## ZrSiTe (zirconium silicon telluride) (space group P4/nmm)
MACE-MPA-0 (machine-learned potential) results
B0: 39 GPa
measured: bulk modulus 40.9 GPa (single crystal, high-pressure single-crystal X-ray diffraction)

## GaSbN2 (space group P3m1), using the GaAlN2 cell parameters
DFT-PBEsol results
average nearest-neighbor distance: 1.874 Å
average Sb-site bond length (4 nearest neighbors): 2.086 Å